Relaxed structures from a DFT study of interstitial Ag in MgO (Fm-3m)

They can include metastable forms and reference structures, such as a clean host or a free molecule. Learned potentials proposed many of the starting structures, and made any amorphous part.

A periodic cell (AgMg39O39, charge +1), relaxed in r2SCAN with forces of up to 0.20 eV/Å left:
79
Lattice="-6.306 4.204 6.306 -6.306 -6.306 4.204 6.306 4.204 6.306" pbc="T T T"
Mg -1.834 -0.256 1.843
O -2.089 -2.155 2.095
O 0.059 -0.02 2.089
Ag -3.161 1.049 3.164
Mg -4.207 -4.208 4.203
O -4.217 -2.157 4.22
Mg -2.085 -2.141 4.224
Mg 0.055 -0.014 4.221
O 0.061 2.119 4.212
Mg 2.112 2.091 4.207
O -1.918 -0.166 4.365
O -4.389 2.273 4.364
Mg -4.483 -0.268 4.464
Mg -1.827 2.362 4.459
Mg -6.253 -4.195 6.283
O -4.192 -4.211 6.314
O -6.27 -2.069 6.301
O -2.12 -2.122 6.333
Mg -2.089 -0.004 6.343
O 0.024 0.016 6.33
O -6.346 2.102 6.338
Mg -4.223 2.125 6.339
O 2.119 2.071 6.286
Mg -4.189 -2.157 6.358
Mg -6.367 0.013 6.354
O -4.219 -0.006 6.356
O -2.091 2.12 6.353
Mg 0.061 2.095 6.366
O 1.923 4.038 8.242
Mg -6.248 -2.053 8.391
O -4.191 -2.104 8.411
Mg -2.101 -2.104 8.403
O -8.394 -2.05 8.409
Mg -8.423 -0.001 8.406
O -6.307 -0.002 8.405
Mg -4.19 -0.001 8.405
O -2.109 0 8.405
Mg -0.001 -0.001 8.405
Mg -6.25 2.052 8.419
O -4.191 2.102 8.398
Mg -2.101 2.102 8.407
O -0.025 2.074 8.423
Mg 2.088 2.059 8.402
Mg -4.194 4.212 8.4
O -2.115 4.213 8.411
Mg -0.054 4.182 8.393
O -10.494 -2.073 10.525
O -6.345 -2.106 10.472
Mg -4.221 -2.127 10.47
O -2.092 -2.122 10.457
O -8.422 0.005 10.508
Mg -6.365 -0.016 10.457
O -4.219 0.003 10.453
Mg -2.09 0 10.466
O 0.021 -0.019 10.481
Mg -0.064 2.036 10.502
O -6.268 2.064 10.509
O -2.121 2.117 10.478
Mg -4.189 2.151 10.453
O -4.192 4.208 10.497
Mg -2.113 4.197 10.498
O -0.063 4.192 10.525
O -2.115 6.295 10.502
Mg -0.056 6.326 10.519
Mg -8.425 -2.05 10.558
Mg -4.474 0.257 12.348
O -1.926 0.155 12.447
Mg -8.418 0.003 12.619
O -6.366 0.008 12.591
Mg -2.086 2.136 12.586
Mg -6.367 2.163 12.613
O -4.216 2.152 12.59
Mg -4.207 4.205 12.607
O -2.117 4.197 12.608
Mg -2.119 6.253 12.559
O -6.332 2.129 14.693
Mg -4.22 2.145 14.714
O -4.199 4.203 14.711
Mg -6.247 2.105 16.751

A periodic cell (AgMg39O39, charge +1), relaxed in r2SCAN with forces of up to 0.32 eV/Å left:
79
Lattice="-6.306 4.204 6.306 -6.306 -6.306 4.204 6.306 4.204 6.306" pbc="T T T"
O -2.103 -2.132 2.083
Mg -2.027 -0.07 2.077
O 0.043 -0.007 2.07
Mg -4.213 -4.242 4.189
O -4.233 -2.254 4.194
Mg -2.054 -2.218 4.196
Mg -4.687 -0.467 4.195
O -1.763 -0.322 4.189
Mg 0.133 -0.043 4.191
Ag -3.159 1.045 4.175
O 0.17 2.127 4.186
Mg 2.152 2.109 4.195
Mg -1.616 2.57 4.195
O -4.262 -0.048 6.244
O -2.041 2.155 6.241
Mg -6.247 -4.234 6.264
O -4.187 -4.22 6.29
Mg -4.179 -2.156 6.314
O -6.305 -2.102 6.29
O -2.107 -2.131 6.299
Mg -2.032 -0.059 6.297
Mg -6.37 0.028 6.317
O 0.039 0.014 6.304
O -6.352 2.106 6.306
Mg 0.061 2.095 6.326
O 2.116 2.105 6.304
Mg -4.279 2.166 6.296
Mg 2.11 4.195 6.314
O 4.186 4.203 6.322
O -4.165 -2.071 8.396
Mg -2.115 -2.078 8.397
O -8.381 -1.951 8.387
Mg -6.156 -1.96 8.39
Mg -8.402 0.037 8.392
O -6.272 0.031 8.389
Mg -4.175 0.029 8.38
O -2.115 0.025 8.368
Mg -0.018 0.003 8.389
Mg -6.291 2.102 8.408
O -4.188 2.1 8.36
Mg -2.111 2.107 8.367
O -0.011 2.101 8.417
Mg 2.11 2.052 8.373
O 2.037 4.146 8.44
Mg -4.193 4.201 8.382
O -2.119 4.198 8.379
Mg -0.063 4.208 8.358
O -10.51 -2.075 10.497
Mg -8.417 -2.054 10.515
O -6.295 -2.103 10.47
Mg -0.015 -2.106 10.478
O -8.399 -0.018 10.495
Mg -6.29 -0.005 10.497
O -4.193 -0.029 10.519
Mg -2.132 -0.032 10.507
O -0.035 -0.035 10.497
O -6.225 2.032 10.495
Mg -0.153 1.955 10.496
Mg -4.193 2.076 10.489
O -2.143 2.068 10.489
O -4.171 4.191 10.488
Mg -2.152 4.194 10.488
O -0.17 4.175 10.498
O -2.136 6.317 10.5
Mg -0.134 6.346 10.491
O 1.761 6.625 10.494
Mg -8.418 -0.006 12.595
O -6.348 -0.017 12.582
O -2.047 0.045 12.645
Mg -4.28 0.059 12.586
Mg -6.307 2.101 12.596
O -4.201 2.129 12.587
Mg -2.127 2.151 12.573
Mg -4.196 4.207 12.597
O -2.122 4.216 12.596
Mg -2.116 6.305 12.605
O -6.389 2.17 14.697
Mg -4.254 2.214 14.69
O -4.215 4.219 14.697
